{"formula": "AgPt3", "sg": "Cmmm, #65", "xc": "PET-OMat-S (machine-learned potential)", "ΔEf [eV atom⁻¹]": 0.0}
{"formula": "GaAl6P3As4", "sg": "R3m, #160", "xc": "SCAN", "remark": "doubtful: it includes the strain energy of another functional's geometry", "ΔEf [eV atom⁻¹]": -0.6}
{"formula": "Sn6S2SeTe3", "sg": "C2/m", "xc": "HISS+SOC", "remark": "doubtful: so small a gap may close between the k-points", "calculated band-gap energy [eV]": 0.1}
{"formula": "NbLa2KO6", "sg": "C2/m, #12", "xc": "HSEsol", "calculated smallest valence-to-conduction band gap at the same k-point [eV]": 5.250}
{"formula": "In2ZnCu", "sg": "P63/mmc, #194", "xc": "PET-OMAD-S (machine-learned potential)", "lowest zone-centre optic mode frequency (negative when imaginary) [1/cm]": -67.56}
{"formula": "BiGa6Ca3Sb2", "sg": "C2/m, #12", "xc": "GGA-PBEsol", "ΔEf [eV atom⁻¹]": -0.4}
{"formula": "Hg5CdTe6", "sg": "P3m1, #156", "case": "uniaxial strain ∥ [0001]: -1.6%", "xc": "Stillinger-Weber (force field)", "lowest zone-centre optic mode frequency (negative when imaginary) [1/cm]": 19.02}
{"formula": "AgRuLu2C", "sg": "P4/mmm, #123", "xc": "HISS", "density of electronic states g(E) within roughly 0.2 eV on either side of the Fermi level [states/eV per atom]": 0.337}
{"formula": "chalcopyrite SnZnAs2", "sg": "I-42d, #122", "case": "(001) plane strained biaxially by -1%", "xc": "r²SCAN", "volume [Å^3/atom]": 25, "experiment": "unstrained SnZnAs2 (I-42d): volume = 25.04 Å³/atom (diffraction)"}
{"formula": "Cd2YSbO6", "sg": "R3, #146", "case": "in the unit cell of YCd2BiO6", "xc": "HSE06", "lowest zone-centre optic mode frequency (negative when imaginary) [1/cm]": 80.53}
{"formula": "Zr3SSe5", "sg": "P3m1, #156", "case": "(0001) plane strained biaxially by +2%", "xc": "DSH", "calculated smallest valence-to-conduction band gap at the same k-point [eV]": 1.787}
{"formula": "SnNi3La2", "sg": "P-6m2, #187", "xc": "HSE06", "remark": "doubtful: it includes the strain energy of another functional's geometry", "ΔEf [eV atom⁻¹]": -0.4}